Simulation summary

(C2H6O)2(Cl2) [C2/m] / r2SCAN+D4 / volume per atom: 10.1 Å^3/atom
TlInS₂-II / r2SCAN+rVV10 / volume per atom: 23.8 Å^3/atom; vs experimental value: volume = 23.39 Å³/atom (diffraction)
Th₂CTe₂ [R3̄m, No. 166] / r2SCAN+rVV10 / volume per atom: 29.1 Å^3/atom
Mn2Co [I4/mmm] / r²SCAN / volume per atom: 12.6 Å^3/atom
Ag₂Ba₃O₆ [I4/mmm, No. 139] / r²SCAN / volume per atom: 16.8 Å^3/atom
NiGeF₆ [R3̄, No. 148] / r2SCAN+U / volume per atom: 11.5 Å^3/atom
PtIn2 [Fm-3m], no spin / r²SCAN / volume per atom: 21.9 Å^3/atom; vs experimental value: PtIn2 (Fm-3m): volume = 21.48 Å³/atom (diffraction)
Na₅Mn₆Pd₁₂O₃₆ [P2/m, No. 10] / r2SCAN+U / volume per atom: 13.5 Å^3/atom
BaZr(BO3)2 [R-3c] / HSE / volume per atom: 13.2 Å^3/atom; vs experimental value: BaZr(BO3)2 (R3c): volume = 13.07 Å³/atom (diffraction)
Li3NdSb2 [P-3m1] / r2SCAN+rVV10 / volume per atom: 22.2 Å^3/atom
MgVGe [I4/mmm] / r²SCAN / volume per atom: 16.9 Å^3/atom
TiCl₃ [R3̄c, No. 167] / GGA-PBE / volume per atom: 23.3 Å^3/atom; vs experimental value: TiCl3 (R-3): volume = 24.04 Å³/atom (diffraction)
Nb₄ReRu₃ [Im3̄m, No. 229] / GGA-PBE / volume per atom: 16.1 Å^3/atom
half-Heusler YAuSn [F4̄3m, No. 216] / GGA-PBE / volume per atom: 25.5 Å^3/atom; vs experimental value: YAuSn (P63mc): volume = 22.87 Å³/atom (diffraction)
CoF3 [C2/c] / r²SCAN / volume per atom: 12.0 Å^3/atom; vs experimental value: CoF3 (R-3c): volume = 12.09 Å³/atom (diffraction)
Ru₂ClF₅ [C2, No. 5] / r2SCAN+rVV10 / volume per atom: 13.4 Å^3/atom
rhombohedral perovskite LaGaO₃ / r2SCAN+rVV10 / volume per atom: 11.7 Å^3/atom; vs experimental value: volume = 11.91 Å³/atom (diffraction)
Mo₂O₅ [C2/c, No. 15] / r2SCAN+U / volume per atom: 15.1 Å^3/atom
Y₄MgNi₂Bi [I4/mcm, No. 140] / r²SCAN / volume per atom: 24.5 Å^3/atom
RbCu₂Sb₂ [I4/mmm, No. 139] / r2SCAN+rVV10 / volume per atom: 24.3 Å^3/atom
CsFe(CN)₃ [R3m, No. 160] / GGA-PBEsol / volume per atom: 15.1 Å^3/atom
NaLiMnO2 [P-4m2] / r²SCAN / volume per atom: 13.1 Å^3/atom
KSb(PO₄)₂ [R3̄, No. 148] / r²SCAN / volume per atom: 14.0 Å^3/atom
NaNbS₆ [Cc, No. 9] / r²SCAN / volume per atom: 21.7 Å^3/atom